Simulation summary

Formula & Space group & Case & measured & Theory & Volume [Å³ per atom] \\
\hline
NbTiSiGe & #47 & external pressure of 10 GPa & - & PET-MAD-S 1.6 (machine-learned potential) & 15 \\
SrTiNi2Bi2 & #160 & - & - & vdW-DF-cx & 22 \\
C2Si3 & #8 & - & - & Tersoff (force field) & 12 \\
SnGeTe4 & Cmc21 & - & - & r2SCAN+rVV10 & 32 \\
Ca2TiCrO6 & P4/mmm & at 8 GPa & - & GGA-PBE & 11 \\
ScYO3 & #155 & - & - & GGA-PBEsol & 13 \\
TlSbO2 & P4mm & -1.5% biaxial strain in the (001) plane & - & PBEsol+D3(BJ) & 17 \\
Fe5Co4Pt2Ni3 & P4mm & -3% uniaxial strain along [001] & - & EAM (force field) & 11 \\
AgHgAsS3 & Cc & -0.5% biaxial strain in the (001) plane & unstrained AgHgAsS3 (Cc): volume = 21.86 Å³/atom (diffraction) & GGA-PBE & 24 \\
Zn5SSe2Te2 & #44 & - & - & r²SCAN & 24 \\
Au5Sb & #155 & (0001) in-plane biaxial strain of -0.8% & - & GGA-PBEsol & 18 \\
Nb5CN4 & R-3m & at 9 GPa & - & GGA-PBEsol & 10 \\
TaWCN & #160 & - & - & GGA-PBE & 11 \\
CaAl2ZrO6 & P4/mmm & - & - & MACE-MPA-0 (machine-learned potential) & 10 \\
KInP2S7 & #5 & - & volume = 24.74 Å³/atom (diffraction) & r²SCAN & 26 \\
HfZrTi2Se8 & #21 & (010) in-plane biaxial strain of -2.25% & - & r²SCAN & 25 \\
Pt2GeSi & #26 & (001) in-plane biaxial strain of +1% & - & PET-OMat-S (machine-learned potential) & 16 \\
Li2Pd & #160 & - & Li2Pd (P6/mmm): volume = 14.09 Å³/atom (diffraction) & PW91 & 16 \\
LaTiO3 & #167 & external pressure of 2 GPa & LaTiO3 (Pm-3m) at ambient pressure: volume = 12.05 Å³/atom (diffraction) & r²SCAN & 12 \\
rock-salt LiBr & Fm-3m & - & volume = 20.81 Å³/atom (diffraction) & GGA-PBE & 21 \\
Ba5V3Ni2O15 & #164 & - & - & PBE+U & 14 \\
TiAlSc2O6 & R32 & - & - & MACE-MPA-0 (machine-learned potential) & 12 \\
TiO2 & P3221 & - & TiO2 (P42/mnm): volume = 10.41 Å³/atom (diffraction) & GGA-PBEsol & 20 \\
Ag3Cu3Al2 & #166 & (0001) in-plane biaxial strain of -3.6% & - & GGA-PBEsol & 14 \\